Na2CaV4O12 (P4/nbm): calculated and measured properties

Band gap: calculated: r2SCAN+rVV10 3.13 eV; hybrid DFT (HSE06) 4.44 eV; HSEsol 4.29 eV; DFT (r2SCAN) 3.25 eV; DFT (LDA) 2.79 eV; r2SCAN+U 3.28 eV; DFT (PBEsol) 2.82 eV; DFT (PBE) 2.82 eV | experiment: 2.92 eV (optical gap, at an unstated temperature, on a polycrystal)
Lattice constant a: calculated: DFT (PBEsol) 10.35 Å | experiment: 10.438 Å (powder diffraction)
Lattice constant c: calculated: DFT (PBEsol) 4.963 Å | experiment: 4.939 Å (powder diffraction)